Relaxed structures from a DFT study of Mn on In's site in In2O3 (Ia-3)

They can include metastable forms and reference structures, such as a clean host or a free molecule. Learned potentials proposed many of the starting structures, and made any amorphous part.

A periodic cell (In31MnO48, charge +4), relaxed in HSE06 with forces of up to 0.11 eV/Å left:
80
Lattice="0 0 -10.1568 0 10.1568 0 10.1568 0 0" pbc="T T T"
In 7.633 7.295 -10.153
In 5.09 0.001 -10.104
In 2.582 2.803 -10.067
In 10.092 5.103 -10.126
In 2.526 7.993 -10.131
O 6.465 3.723 -9.196
O 1.397 6.481 -9.153
O 8.82 8.799 -9.163
O 3.483 1.201 -9.028
O 1.014 3.697 -8.929
O 6.03 6.522 -8.858
O 9.194 1.42 -8.842
O 6.42 0.975 -8.72
O 3.765 4.043 -8.674
O 8.808 6.026 -8.651
O 1.514 9.334 -8.668
O 4.056 8.911 -8.541
In 5.108 2.496 -7.913
In 0.024 7.638 -7.907
Mn 2.87 0.047 -7.658
In 7.178 5.074 -7.668
In 7.972 0.008 -7.625
In 2.224 5.104 -7.63
In 0.125 2.478 -7.384
In 5.162 7.586 -7.302
O 1.503 0.927 -6.666
O 8.931 4.181 -6.744
O 4.08 1.208 -6.532
O 3.755 6.163 -6.498
O 6.381 9.154 -6.471
O 6.12 3.606 -6.393
O 0.958 6.446 -6.393
O 9.181 8.783 -6.414
O 3.169 8.953 -6.242
O 8.813 1.438 -6.094
O 1.433 3.695 -6.106
O 6.524 6.389 -6.058
In 5.132 0.015 -5.061
In 2.567 2.176 -5.117
In 5.116 5.086 -5.056
In 0.021 10.139 -5.091
In 7.57 2.801 -5.015
In 0.04 5.048 -5.043
In 2.482 7.186 -5.046
In 7.632 7.937 -5.047
O 6.503 1.302 -4.067
O 3.688 3.721 -4.143
O 8.761 6.399 -4.093
O 1.474 8.793 -4.116
O 0.985 1.391 -3.809
O 9.148 3.631 -3.844
O 3.74 0.944 -3.709
O 4.109 6.527 -3.75
O 6.024 8.72 -3.73
O 8.824 9.178 -3.657
O 6.403 4.078 -3.622
O 1.326 6 -3.57
In 5.054 2.52 -2.853
In 10.144 7.636 -2.843
In 2.987 5.102 -2.566
In 2.223 0.012 -2.538
In 7.937 5.091 -2.539
In 7.266 10.12 -2.505
In 10.063 2.469 -2.296
In 5.078 7.628 -2.159
O 1.223 4.207 -1.664
O 8.797 0.958 -1.425
O 6.409 6.051 -1.413
O 6.002 1.424 -1.306
O 3.987 3.627 -1.313
O 9.183 6.512 -1.309
O 0.984 8.796 -1.325
O 3.734 9.209 -1.32
O 1.412 1.468 -1.038
O 8.75 3.733 -1.019
O 3.651 6.433 -0.94
O 6.491 8.82 -0.923
In 0.024 0.038 0.001
In 7.612 2.211 -0.022
In 5.063 5.061 -0.012
